Calculated properties

compound & symmetry & system & experimental value & method & result \\
\hline
Ti$_2$NbN$_4$ & No. 164 & - & - & DFT (r2SCAN) & total magnetic moment per atom 0.00 μB per atom \\
RuTeS & No. 61 & - & - & r2SCAN+rVV10 & mean atomic volume 18.7 Å^3/atom \\
Mn$_2$Pd$_5$I (001) & No. 115 & slab: large & - & RPBE & RPBE adsorption energy of H 0.16 eV \\
CuIrTe4 & P2/m & (100) surface & - & r2SCAN+rVV10 & work function φ 5.05 eV \\
RbYHf$_2$O$_6$ & No. 14 & - & - & first-order quasi-harmonic phonons in HSE06 (with r2SCAN's k-mesh correction) & fraction of the positive contribution to thermal expansion canceled by modes with negative Grüneisen parameters at 300 K (HSE06) 0.00 % \\
KIr$_4$Al$_3$Ge & No. 129 & - & - & r2SCAN+rVV10 & incompressibility 61 GPa \\
Zr$_5$In$_4$C$_4$ (0001) & No. 164 & - & - & DFT (r2SCAN) & surface energy per unit area 0.16 J/m^2 \\
LiCu$_{15}$InB$_{15}$S$_{32}$ & No. 81 & - & - & B3LYP & formation enthalpy -0.46 eV atom⁻¹ \\
β-HfNI & - & - & - & DFT (r2SCAN) & G 20 GPa; Young's modulus 50 GPa \\
half-Heusler ZrPdBi & - & - & - & DFT (r2SCAN) & density 9.80 g/cc; ΔE vs. competing phases 123 meV per atom; cohesive energy 4.50 eV atom⁻¹; electronic density of states at the Fermi level N(E$_F$) 0.71 per eV per atom \\
NbTcO$_6$ & No. 113 & - & - & hybrid DFT (HSE06) & computed minimum vertical gap between the valence and conduction bands 2.63 eV; computed band gap including spin-orbit coupling 2.57 eV \\
Th$_2$N & No. 166 & - & - & DFT (r2SCAN) & formation enthalpy -0.92 eV atom⁻¹ \\
LiFeB$_4$ & No. 55 & without spin polarization & - & DFT (r2SCAN) & G 132 GPa; Young's modulus 322 GPa \\
Fe$_4$Sn$_2$B (110) & No. 140 & - & - & DFT (r2SCAN) & surface energy per unit area 0.83 J/m^2 \\
TaPd$_2$ & No. 139 & - & - & DFT (r2SCAN) & incompressibility 225 GPa \\
Hf$_9$Ti$_3$Os$_8$Pd$_8$ & No. 12 & - & - & DFT (r2SCAN) & G 91 GPa; Young's modulus 238 GPa \\
Cs$_8$Zr$_3$Ti$_{12}$TaAsO$_{35}$ & No. 1 & - & - & DFT (r2SCAN) & total magnetic moment per atom 0.00 μB per atom \\
Sc$_5$SiSb$_4$ (111) & No. 63 & - & - & DFT (r2SCAN) & work function φ 4.23 eV \\
CoGaAs & No. 166 & - & - & DFT-PBEsol & total magnetic moment per atom 0.00 μB per atom \\
Ti$_2$V$_2$WCd$_3$ & No. 123 & - & - & DFT (r2SCAN) & weighted surface energy of the Wulff shape 1.26 J/m^2; fractional area of the dominant set of symmetry-equivalent faces on the Wulff polyhedron 47 %; flatness of the minimum-surface-energy crystal shape 2.06; elongation ratio of the Wulff shape 1; sphericity of the equilibrium crystal shape 0.85; formation energy at a particle size of 5 nm 0.175 eV atom⁻¹ \\
LaSCl & R-3m & - & LaSCl (Pbcm): volume = 28.01 Å³/atom (diffraction) & r2SCAN+rVV10 & mean atomic volume 28.7 Å^3/atom \\
Al2TaS6 & P-31m & (21-30) surface & - & r2SCAN+D4 & work function φ 6.20 eV \\
Cs$_2$Zn$_2$ZrSe$_4$S & No. 12 & - & - & DFT (r2SCAN) & density 4.74 g/cc; ΔE vs. competing phases 49 meV per atom; cohesive energy 3.62 eV atom⁻¹ \\
Ni$_5$As$_4$S$_2$ & No. 164 & - & - & DFT (r2SCAN) & G 34 GPa; Young's modulus 89 GPa \\